Simulation summary

Q: What does PBEsol give for the orthorhombic copper indium telluride(100) surface in Pmn21 (6.6 Å thin film)?
A: The calculated energy band gap is 0.35 eV.
In experiments on bulk CuInTe2 (I-42d), the band gap is 0.98 eV.

Q: What does PBEsol+DMFT give for an Al dopant on a Pt site in tetragonal Pt2Ta5V in P-4m2 (1/8 substitution)?
A: The long-time d-shell moment in the paramagnet (maximum over sites) is 0.694 μB and the maximum equal-time d-shell moment is 1.974 μB.

Q: What does r2SCAN give for the quaternary Heusler CoMnRhSn(110) surface (8.6 Å thin film)?
A: The magnetization M is 1.38 μB/atom.

Task: estimate the PET-OMat-S (machine-learned potential) result for the trigonal Au3In3PdSn3(11-20) surface in P3m1 (4.4 Å thin film).
Answer: surface energy σ 0.55 J/m2

Task: estimate the r²SCAN+D4 result for a neutral H interstitial in Ba2AgZn3In4 in P-4m2 (30-atom cell).
Answer: DOS near E_F (about ±0.4 eV) 0.458 states/eV per atom

Q: What does PET-OMAD-S+D3(BJ) (machine-learned potential) give for KNa2Au3P2 in R-3m?
A: The bulk modulus is 43 GPa.

Q: What does PBEsol+DMFT give for HoFe3BC in P63/mmc?
A: The long-time d-shell moment in the paramagnet (maximum over sites) is 0.575 μB, the maximum equal-time d-shell moment is 1.794 μB and the quasiparticle mass renormalization is 1.740.

Q: What does PBEsol+DMFT give for a Ru dopant on a Ge site in ε-Fe3Ge (1/6 substitution)?
A: The long-time d-shell moment in the paramagnet (maximum over sites) is 1.690 μB and the maximum equal-time d-shell moment is 2.285 μB.

Task: estimate the SevenNet-0 (machine-learned potential) result for trigonal CoCuRu in P-3m1 (remark: without LO-TO splitting).
Answer: highest optical phonon frequency at Γ 332 cm⁻¹

Q: What does HISS give for the tetragonal Br4Cs2I2Tc(100) surface in I4/mmm (11.7 Å thin film)?
A: The work function Φ is 6.18 eV.

Q: What does LDA give for rhombohedral GaO2Pd in R-3m (remark: doubtful: it includes the strain energy of another functional's geometry)?
A: The E_f is -1.55 eV per atom.

Q: What does r2SCAN give for a (010) thin film of Co5Ga6Ni (slab thickness ca. 12 Å, Miller indices {110} referred to the underlying cubic lattice) (remark: doubtful)?
A: The DOS near E_F (about ±0.2 eV) is 0.397 states/eV per atom, the spin polarization near the Fermi level is -5.17 % and the max. atomic spin moment m_s is 1.315 μB.

Task: estimate the HSE12s result for a Ta dopant on a Ti site in Cu3Au-type Ir3Ti (1/8 substitution).
Answer: DOS near E_F (about ±0.4 eV) 0.470 states/eV per atom

Q: What does HSE06 give for MgTiNb2O8 in C2?
A: The calculated largest spacing between adjacent energy levels near the Fermi level is 4.129 eV and the calculated E_LUMO − E_HOMO is 4.129 eV.

Task: estimate the PBEsol result for hexagonal Ag6CaLa2 in P6/mmm.
Answer: DOS near E_F (about ±0.4 eV) 0.697 states/eV per atom

Q: What does HSE06 give for a Si dopant on a P site (next to 2 Al and 2 B) in monoclinic Al3B2GaP6 in C2 (1/18 substitution) (remark: doubtful)?
A: The calculated largest spacing between adjacent energy levels near the Fermi level is 0.454 eV.